Computed values

monoclinic TaNbGa₆ (010) surface (C2/m), 3.8 Å film
functional: GGA-PBE
computed band gap Eg: 0.00 eV

orthorhombic MoPt₂ (001) surface (Immm), 4.1 Å film
functional: GGA-PBEsol
surface formation energy: 2.83 J m⁻²

delafossite AgInO₂ (112̄0) surface, 9.8 Å film
functional: GGA-PBEsol
surface formation energy: 0.94 J m⁻²

Sn3SiS8 (C2)
functional: PET-OMat-S (machine-learned potential)
compression modulus: 14 GPa

ScInN2 (R-3m), Ge substituting for N, 1 in 14
functional: SCAN
maximum atom-resolved spin moment: 0.239 μ_B

orthorhombic V₂RhCoGe₂ (Pmn2₁)
functional: vdW-DF-cx
remark: doubtful: it includes the strain energy of another functional's geometry
formation energy from the elements: -0.35 eV/atom

orthorhombic Si₂GeC (Ama2)
functional: PET-OMAD-S (machine-learned potential)
formation energy referenced to the Ama2 phases of SiGe and SiC: -135.7 meV/atom

tetragonal FeNi₂O₄ (I4₁/amd), neutral Ni on the Fe site, 28-atom cell
functional: GGA-PBE
remark: doubtful: the cells may be in different spin or electronic states, so their differences needn't come from the stated change
average nearest-neighbor outward relaxation at the defect site: 0.076 angstrom
largest displacement magnitude among host-lattice atoms: 0.076 angstrom

monoclinic NbWS₄ (Cm), 2D sheet, 1 layer
functional: LDA
formation energy from the elements: -1.15 eV/atom

orthorhombic TiSiGe (110) surface (F222), 4.3 Å film
functional: GGA-PBE
⟨dNN⟩: 2.522 angstrom
film thickness (nucleus to nucleus): 3.291 angstrom
minimum nearest-neighbour distance: 2.513 angstrom

hexagonal WN (101̄0) surface (P6₃/mmc), 9.8 Å film
functional: GGA-PBE
vacuum work function: 5.12 eV
observed: WN (phase not stated): work function 5 eV

beta-Sn (I41/amd), (001) surface, 8.9 Å film
functional: SevenNet-l3i5 (machine-learned potential)
surface formation energy: 0.32 J m⁻²
observed: Sn (I41/amd): mean surface energy 0.68 J/m² (solid at melting point)

rhombohedral Ge₃Si₃N₈ (R3), S replacing N (next to 3 Si), 1 in 16
functional: GGA-PBEsol
lattice constant a: 9.593 angstrom
c: 5.788 angstrom
⟨d⟩ from the doped site to its 3 NNs: 2.195 angstrom
per-atom volume change ΔV/V0: 5.195 %

monoclinic Li₂Al₂Se₃S (Pm)
functional: HSE
computed band gap Eg: 1.98 eV

pyrite-type RhTe₂, P replacing Te, 1 in 16
functional: LDA
DOS within ~0.4 eV of EF: 0.593 states/eV per atom

cubic Laves phase LuFe₂
functional: GGA-PBEsol
DOS within ~0.4 eV of EF: 0.930 states/eV per atom
spin polarization near EF: -4.86 %
maximum atom-resolved spin moment: 1.785 μ_B
observed: ordered moment 1.69 μB (polycrystal, for Fe, 4.2 K, 57Fe spin-echo NMR)

monoclinic TlBiSSe (100) surface (C2/m), 15.1 Å film
functional: GGA-PBE
⟨dNN⟩: 2.912 angstrom
film thickness (nucleus to nucleus): 14.35 angstrom
minimum nearest-neighbour distance: 2.810 angstrom

tetragonal TaNbWC₃ (I4mm), neutral Ta on the Nb site, 30-atom cell
functional: LDA
average nearest-neighbor outward relaxation at the defect site: -0.014 angstrom
largest displacement magnitude among host-lattice atoms: 0.107 angstrom

monoclinic Ge₅Si (Cm), neutral Si vacancy defect, under +1% of biaxial strain in the (001) plane, 30-atom cell, Si-rich
functional: GGA-PBEsol
remark: doubtful
formation energy E_f: 2.35 eV

ThAg2 (P6/mmm)
functional: r²SCAN+D3(BJ)
average band velocity magnitude at EF: 4.638 10⁵ m/s

Mo3WSi8 (Immm), (010) surface, 11.8 Å film
functional: GGA-PBEsol
remark: doubtful: it includes the strain energy of another functional's geometry
surface formation energy: 2.64 J m⁻²

HfSSe (P3m1), Bi substituting for Se, 11.1% Bi
functional: HSEsol
remark: doubtful
total magnetic moment per cell: 0.005 μ_B
maximum atom-resolved spin moment: 0.001 μ_B

GaAlNAs (R3m)
functional: GGA-PBEsol
DOS within ~0.4 eV of EF: 0.157 states/eV per atom

cubic BiSb₃ (Fm3̄m)
functional: GGA-PBEsol
remark: doubtful
DOS within ~0.4 eV of EF: 0.620 states/eV per atom

monoclinic In₂Ga₂S₃Se (Pm)
functional: GGA-PBEsol
Hill shear modulus: 24.64 GPa
Hill-averaged Young's modulus: 60.29 GPa
Poisson's ratio (Voigt–Reuss–Hill average): 0.223
longitudinal acoustic velocity (polycrystalline average): 3.656 km s⁻¹
shear sound speed (polycrystalline): 2.182 km s⁻¹
Debye temperature from elastic wave velocities: 257.3 K

orthorhombic La₃NbO₇ (Cmcm), neutral Nb vacancy defect, 44-atom cell, from the pure elements
functional: MACE-MPA-0+D3(BJ) (machine-learned potential)
formation energy E_f: 15.66 eV

monoclinic Hg₅SeTe₄ (010) surface (Cm), 9.1 Å film
functional: MACE-MPA-0 (machine-learned potential)
surface formation energy: 0.09 J m⁻²

trigonal Sr₃Zr₂NbO₉ (P3̄m1)
functional: GGA-PBE
formation energy from the elements: -3.08 eV/atom

tetragonal MnGaGe (001) surface (P4/nmm), 17.6 Å film
functional: LDA
net magnetic moment μ: 0.69 μB/atom

tetragonal Sn₃GeO₈ (I4̄2m)
functional: GGA-PBEsol
formation energy from the elements: -1.63 eV/atom

orthorhombic CaCl₂ (010) surface (Pnnm), 9.6 Å film
functional: HSE06@PBE
electron affinity (EA): 2.04 eV

monoclinic W₂S₃Se (Cm), 2D sheet, 2 layers
functional: vdW-DF-cx
remark: doubtful
ionization potential: 5.65 eV